DFT results

* MnBr₂ (space group P4₂/mnm, #136): vdW-DF-C09 (remark: not the ground state; without LO-TO splitting) ω_max(Γ) 203 cm⁻¹
* FePt₄Ni₃ (space group P4mm, #99): PET-OMat-S (machine-learned potential) (remark: without LO-TO splitting) ω_max(Γ) 236 cm⁻¹
* Pb₃ZrTi₂O₉ (space group Cmm2, #35), P = 2.5 GPa: PBE (remark: without LO-TO splitting) ω_max(Γ) 748 cm⁻¹
* zinc-blende InAs, +2% biaxial strain in (001), no Poisson relaxation: GFN1-xTB (tight binding) (remark: without LO-TO splitting) ω_max(Γ) 212 cm⁻¹; vs experimental value: unstrained InAs (F-43m): highest zone-centre phonon 217 cm⁻¹ (at room temperature, by Raman scattering)
* GeSe, 2D sheet, under an in-plane biaxial strain of +2.25%: PBE (remark: without LO-TO splitting) ω_max(Γ) 230 cm⁻¹
* ordered In₀.₇₅Ga₀.₂₅S (space group I4̄2m, #121): MACE-MPA-0 (machine-learned potential) (remark: without LO-TO splitting) ω_max(Γ) 337 cm⁻¹
* VZn₂Al (space group P4/mmm, #123): PBE (remark: without LO-TO splitting) ω_max(Γ) 327 cm⁻¹
* Fe3Co2 (space group Fmmm): PET-OMat-S (machine-learned potential) (remark: without LO-TO splitting) ω_max(Γ) 291 cm⁻¹